Calculated properties

monoclinic HgZn2CdSSe3 in Cm, no. 8 (biaxially strained by +1.5% in the (001) plane) was studied in BEEF-vdW, where its calculated smallest direct gap equals 0.291 eV. When SrAl4O7 (C2/c) is measured, the optical gap is 5.11 eV (powder, doped with 15% Dy3+, combustion synthesis, UV absorption). monoclinic SrAl4O7 (strontium dialuminate) in C2/c, no. 15 (biaxially strained by +2% in the (001) plane) was studied in HSE06, where its calculated smallest direct gap equals 5.291 eV. Within r2SCAN+D3(BJ), CaSbS2Br in C2/m is found to have a calculated smallest direct gap of 1.913 eV. Within LMBJ, monoclinic Sn3Ge3Se2Te4 in Cm, no. 8 (remark: doubtful: the cell's symmetry or starting geometry may have kept it from a lower structure) is found to have a calculated smallest direct gap of 0.581 eV. Within B3LYP, monoclinic Ga2AlB2P5 in Cm, no. 8 (in the unit cell of Ga2AlB2As5) is found to have a calculated smallest direct gap of 2.360 eV. Within LDA, trigonal CsTlHfF6 in P312, no. 149 is found to have a calculated smallest direct gap of 4.991 eV. rhombohedral ordered PbSe0.8Te0.2 in R-3m, no. 166 was studied in HISS+SOC, where its calculated smallest direct gap equals 0.233 eV. Ga3PAs2 in P3m1 (+1% uniaxial strain along [0001]) was studied in HSE06, where its calculated smallest direct gap equals 1.644 eV. Experimentally, unstrained W0.5Mo0.5S2 (alloy, P63/mmc) has a smallest direct gap of 1.85 eV (photoluminescence). Within HSE06+D3(BJ), hexagonal ordered W0.5Mo0.5S2 in P-6m2, no. 187 (-3% [11-20] uniaxial strain) is found to have a calculated smallest direct gap of 2.082 eV. Within HLE17, Bi2Si2O7 in C2/m is found to have a calculated smallest direct gap of 3.374 eV. Within evGW0@r2SCAN, rhombohedral Mg2Zn2SSe3 in R3m, no. 160 is found to have a calculated smallest direct gap of 3.272 eV. rhombohedral CaZnBr2 in R-3m, no. 166 (in the unit cell of CaHgBr2) was studied in LDA, where its calculated smallest direct gap equals 2.703 eV.